Computed values

PBE+D3(BJ) gives I substituting for Te in Hf2ZrSe5Te [P3m1] (1 in 4) a substitution energy E_sub of -0.5 eV. r²SCAN predicts that the (1 0 0) facet of δ′-dititanium nitride (10.3 Å film) has a total density of states (TDOS) at E_F of 0.725 states/eV per atom. DFT-LDA predicts that neutral interstitial F in 1T-SnSSe (27-atom cell, from the pure elements) (remark: doubtful: it includes the strain energy of another functional's geometry) has a ΔE_f of -1.8 eV. PET-OMat-S (machine-learned potential) predicts that ordered Ta0.5Nb0.5Al3 [C2/m] has a G_H of 91.82 GPa, an isotropic Young's modulus in the Voigt–Reuss–Hill (VRH) scheme of 221.8 GPa, a Poisson's ratio (Hill) of 0.208, a longitudinal sound velocity v_l (polycrystalline) of 6.638 km s⁻¹, a transverse elastic wave velocity in the polycrystal of 4.032 km s⁻¹ and an elastic-constant Debye temperature T_D of 526.2 K. GGA-PBEsol predicts that Zr5HfCN5 [P3m1] has a cell parameter a of 3.229 Å and a c-axis length of 15.78 Å. PET-OMAD-S (machine-learned potential) gives a neutral Te vacancy (next to 3 Sb) in ScGe2SbTe5 [P3m1] (36-atom cell, from the pure elements) (remark: doubtful: it includes the strain energy of another functional's geometry) a ΔE_f of 1.3 eV. As measured, Mg3As2 (cubic, Ia-3) has a band gap of 2.6 eV. SCAN gives Mg3As2 (magnesium arsenide) [Pn-3m] a calculated band gap of 1.2 eV. MACE-MPA-0 (machine-learned potential) gives Hf2SnSiO8 [I-4m2] an elastic-constant Debye temperature T_D of 395.9 K. r²SCAN gives a sheet of W2MoReSeS7 (remark: doubtful) a mean density of states in a window of roughly ±0.4 eV centred on E_F of 0.262 states/eV per atom and a spin polarisation in the vicinity of the Fermi level of 50.04 %. GGA-PBE predicts that MnFeB2 [Pmc21] has a mean density of states in a window of roughly ±0.2 eV centred on E_F of 0.470 states/eV per atom, a spin polarisation in the vicinity of the Fermi level of -57.05 % and a maximum site-projected spin moment of 1.944 μ_B. GGA-PBE predicts that HfSnGe3SiN8 [Pm] has a volume of 14 Å³ per atom. In the lab, Mg0.25Zn0.75O (alloy, P63mc) shows a band gap of 3.83 eV (film, optical absorption). HSE03 predicts that the (11-20) facet of ordered Mg0.25Zn0.75O [R-3m] (4.6 Å film) (remark: doubtful: the step to a band edge, which was taken from another method's bands, may not hold here) has a calculated smallest valence-to-conduction band gap at the same k-point of 0.688 eV.